Crystal; Symmetry; System; Theory; Remark; Result; experiment
SnSi₄CGe₄; R3m, No. 160; external pressure of 4 GPa; PET-MAD-S 1.6 (machine-learned potential); -; cell volume per atom 19.5 Å³ per atom; -
Cu₂AuSb; F4̄3m, No. 216; -; MACE-MPA-0 (machine-learned potential); -; "second-order elastic constant C11 74.33 GPa; second-order elastic constant C12 110.2 GPa; second-order elastic constant C44 -22.66 GPa"; -
ordered Ge₁.₅Si₁.₅N₄; P6̄, No. 174; under biaxial strain of +1.2% in the (0001) plane; PBE; doubtful; harmonic average of the effective mass of holes over crystal directions 2.745 m_0; -
ZrTa₄C₅; C2/m, No. 12; +2.4% equibiaxial strain in (001), other strain components zero; PBE; -; computed VBM–CBM gap 0.00 eV; -
zinc-blende gallium monoarsenide; -; under biaxial strain of +1.5% in the (001) plane; PBE; without LO-TO splitting; highest Γ-point phonon frequency 259 cm-1; unstrained GaAs (F-43m): highest zone-centre phonon = 269.1 cm⁻¹ (polycrystal, 295 K, micro-Raman)
ordered WSe₀.₅Te₁.₅; P3m1, No. 156; under uniaxial strain of +1.2% in the [112̄0] direction; PBE0; -; computed VBM–CBM gap 1.81 eV; -
RhIrO₄; Cmmm, No. 65; external pressure of 12 GPa; PBEsol; -; "maximum first-shell bond length around iridium 1.952 Å; ΔV/V -3.918 %"; -
Ag5PS4Cl2; Amm2; -; PBEsol; -; cell volume per atom 20.5 Å³ per atom; volume = 21.53 Å³/atom (diffraction)
InGaO₃; Cm, No. 8; under biaxial strain of -2.4% in the (010) plane; r2SCAN; -; "E_strain 11.66 meV atom⁻¹; average in-plane stress (σxx + σyy)/2 (tensile > 0) -6.506 GPa"; -
K₂SnGeCl₆; Pm, No. 6; under biaxial strain of +0.75% in the (100) plane; PET-OMAD-S (machine-learned potential); -; cell volume per atom 29.7 Å³ per atom; -
ordered InP₀.₅As₀.₅; P4̄m2, No. 115; +2% axial strain along [001] at fixed cross-section; PBE; -; computed VBM–CBM gap 0.00 eV; -
Fe₄Ni; Fmmm, No. 69; under biaxial strain of -1% in the (001) plane; EAM (force field); -; cell volume per atom 11.3 Å³ per atom; -